{"compound": "MoP2V", "space_group": "Pmc21, No. 26", "method": "DFT (PBEsol)", "ρ(300 K) [μΩ cm]": 51.8}
{"compound": "Cr2MoV2", "space_group": "Amm2, No. 38", "method": "r²SCAN+rVV10", "cell volume per atom [Å3/atom]": 12.8}
{"compound": "Ti3Ge", "space_group": "Pm-3n", "method": "PET-OMAD-S (machine-learned potential)", "ΔE_f [eV per atom]": -0.48}
{"compound": "Br4HgPb2", "space_group": "C2/m, No. 12", "method": "rSCAN", "theoretical E_gap [eV]": 1.84}
{"compound": "Co3FePt2", "space_group": "P2/m, No. 10", "method": "hybrid DFT (HSE06)", "remark": "doubtful", "lowest optical-branch frequency at the BZ center (negative for an imaginary mode) [cm^-1]": 61.93}
{"compound": "Ga2SSeTe2Zn", "space_group": "P1, No. 1", "method": "DFT (r2SCAN)", "cell volume per atom [Å3/atom]": 26.8}
{"compound": "BiCs2F6", "space_group": "P-3m1, No. 164", "method": "SevenNet-0 (machine-learned potential)", "ΔE_f [eV per atom]": -2.49}
{"compound": "hcp Ti", "system": "+1% biaxial strain in the (10-10) plane", "measured": "unstrained Ti (P63/mmc): band gap 0 eV (a metal, no gap)", "method": "HSE03", "theoretical E_gap [eV]": 0.00}
{"compound": "AsGaIn2Sb2", "space_group": "P3m1, No. 156", "system": "-0.75% biaxial strain in the (0001) plane", "method": "DFT (PBEsol)", "lowest optical-branch frequency at the BZ center (negative for an imaginary mode) [cm^-1]": 23.80}
{"compound": "P3SbSiSnZn2", "space_group": "P1, No. 1", "method": "DFT (r2SCAN)", "hole eff. mass (directional harmonic avg.) [mₑ]": 0.206, "Γ-point frequency of the computational cell's topmost phonon branch [cm^-1]": 447.7, "mixing enthalpy with respect to I-4 Zn2SnSiP4 and I-4 Zn2SnSiSb4 [meV/atom]": 40.08}
{"compound": "Ba4Au4BiSb3", "space_group": "P-43m", "method": "DFT (PBEsol)", "cell volume per atom [Å3/atom]": 31.2}
{"compound": "FHK", "space_group": "C2/m, No. 12", "method": "PBEsol+D4", "cell volume per atom [Å3/atom]": 16.9}
{"compound": "Ti5Pd3", "space_group": "P4/mmm", "method": "DFT (PBEsol)", "cell volume per atom [Å3/atom]": 15.4}
{"compound": "GaInSeTe", "space_group": "P3m1, No. 156", "method": "optB88-vdW", "remark": "doubtful: the gap is so narrow that the bands may be crossed or inverted", "theoretical smallest direct gap [eV]": 0.194}
{"compound": "BaNbO6ScSr", "space_group": "Cm, No. 8", "system": "+0.5% biaxial strain in the (001) plane", "method": "DFT (r2SCAN)", "remark": "without LO-TO splitting", "highest phonon wavenumber at q = 0 (without LO–TO splitting) [cm^-1]": 804}
{"compound": "BiHfNi", "space_group": "F-43m, No. 216", "system": "-1.5% biaxial strain in the (110) plane", "method": "hybrid DFT (HSE06)", "lowest optical-branch frequency at the BZ center (negative for an imaginary mode) [cm^-1]": 134.8}
{"compound": "Cr2V", "space_group": "I4/mmm, No. 139", "method": "MS2", "N(E) within ~0.2 eV of E_F [states/eV per atom]": 0.495, "average v_F [10⁵ m/s]": 5.359}
{"compound": "BiBr3Cl3Li2Rb", "space_group": "P1, No. 1", "system": "-1% biaxial strain in the (100) plane", "method": "MS-PBEl", "theoretical E_gap [eV]": 3.87}
{"compound": "CdHfMg5O8", "space_group": "Immm, No. 71", "method": "r²SCAN+D3(BJ)", "remark": "doubtful: it includes the strain energy of another functional's geometry", "ΔE_f [eV per atom]": -2.81}
{"compound": "rutile O2W", "system": "-1% biaxial strain in the (100) plane", "method": "TM", "N(E) within ~0.2 eV of E_F [states/eV per atom]": 0.236, "energy difference ΔE with respect to the unstrained lattice [meV/atom]": 2.656, "mean in-plane normal stress in the tension-positive convention [GPa]": -3.622}
{"compound": "CoB2O4", "space_group": "C2/c", "method": "DFT (PBEsol)", "remark": "not the ground state", "ΔE_f [eV per atom]": -1.96}
{"compound": "Al2CdO6Sn", "space_group": "P-3m1, No. 164", "method": "r²SCAN+D3(BJ)", "ΔE_f [eV per atom]": -2.27}
{"compound": "half-Heusler PdSbY", "system": "-3.6% biaxial strain in the (001) plane, other dimensions held", "method": "DFT (PBEsol)", "energy difference ΔE with respect to the unstrained lattice [meV/atom]": 48.20, "mean in-plane normal stress in the tension-positive convention [GPa]": -10.07}
{"compound": "AlAuTe2", "space_group": "I-42d, No. 122", "method": "optB88-vdW", "cell volume per atom [Å3/atom]": 31.2}
{"compound": "SrSiF6", "space_group": "R-3", "method": "r²SCAN+D3(BJ)-ATM", "cell volume per atom [Å3/atom]": 13.3}
{"compound": "BiK2LaS4", "space_group": "P2/m, No. 10", "method": "SevenNet-l3i5 (machine-learned potential)", "compression modulus [GPa]": 38}
{"compound": "SnSeTe", "space_group": "P-3m1", "system": "-3% biaxial strain in the (0001) plane", "method": "hybrid DFT (HSE06)", "N(E) within ~0.2 eV of E_F [states/eV per atom]": 0.283}
{"compound": "rutile-type O2Ru", "system": "+2% biaxial strain in the (110) plane", "measured": "unstrained O2Ru (P42/mnm): resistivity 35.2 μΩ cm (295 K)", "method": "DFT (PBEsol)", "ρ(300 K) [μΩ cm]": 38.2}
{"compound": "wolframite-type MgMoO4", "space_group": "P2/c, No. 13", "system": "-3.6% biaxial strain in the (001) plane", "measured": "MgMoO4 (C2/m): optical gap 4.97 eV (the energy at which the edge's Urbach tails converge, from 100 to 500 K, by optical absorption, on a single crystal)", "method": "TASK", "theoretical E_gap [eV]": 3.27}
{"compound": "HgSe3Zn2", "space_group": "I212121, No. 24", "method": "OFR2", "ΔE_f [eV per atom]": -0.44}
{"compound": "K3InNb2O8", "space_group": "P-3m1", "method": "DFT (r2SCAN)", "lowest optical-branch frequency at the BZ center (negative for an imaginary mode) [cm^-1]": 16.79, "average electronic part of the relative permittivity": 3.119, "isotropically averaged refractive index n(λ → ∞)": 1.766}
{"compound": "InPt2Si2", "space_group": "C2/m, No. 12", "method": "PET-OMAD-S (machine-learned potential)", "lowest optical-branch frequency at the BZ center (negative for an imaginary mode) [cm^-1]": 47.23}